- Ba$_{2}$PdO$_{2}$Br$_{2}$ [I4/mmm]: DFT (PBE) heat of formation -1.84 eV/atom
- Li$_{7}$Zn$_{6}$Pb$_{3}$ [P$\bar{4}$3m]: r2SCAN meta-GGA V/N 16.9 Å3/atom
- 3R-tantalum(IV) selenide: r²SCAN+rVV10 heat of formation -0.94 eV/atom
- KHgAs [P6$_{3}$/mmc]: HSEsol theoretical VBM–CBM gap 0.00 eV; vs lab value: band gap = 0.14 eV (single crystal, thermal activation fit of resistivity)
- BaMo$_{3}$S$_{3}$ [P6$_{3}$/m]: r2SCAN meta-GGA net spin moment 0.00 μ_B/atom
- La$_{2}$MoN$_{4}$ [P2$_{1}$]: r²SCAN+rVV10 density ρ 6.02 g/cm3, cohesive energy 6.11 eV/atom
- Sc$_{2}$TiCu$_{2}$Si$_{3}$ [Cmcm]: DFT (PBE) heat of formation -0.63 eV/atom
- Rb2NaAsF6 [Fm-3m]: r2SCAN meta-GGA heat of formation -2.69 eV/atom
- ReNiAs$_{2}$ [P2$_{1}$/m], no spin: r2SCAN meta-GGA heat of formation -0.11 eV/atom
- CsCuSe [Cmcm]: r2SCAN meta-GGA heat of formation -0.86 eV/atom
- cubic perovskite cesium cadmium tribromide [Pm$\bar{3}$m]: HSE06 hybrid DFT theoretical VBM–CBM gap 1.94 eV; vs lab value: CsCdBr3 (P63/mmc): optical gap = 4.1 eV (experimental value quoted from earlier work)
- caesium tellurite [P$\bar{3}$m1]: DFT (PBE) density ρ 4.31 g/cm3, energy relative to competing phases 5 meV per atom, cohesive energy 3.67 eV/atom
- Rh$_{4}$PbAs$_{3}$ [Imm2]: r2SCAN meta-GGA heat of formation -0.46 eV/atom
- LiAuCl$_{2}$ [Ibam]: HSE06 hybrid DFT theoretical VBM–CBM gap 2.95 eV
- Rb$_{2}$KIrO$_{6}$ [I4/m]: r2SCAN meta-GGA heat of formation -1.11 eV/atom
- vanadyl trifluoride [Pmm2]: r²SCAN+D4 density ρ 2.08 g/cm3; vs lab value: VOF3 (phase not stated): density = 2.459 g/cm³ (293 K, pycnometry)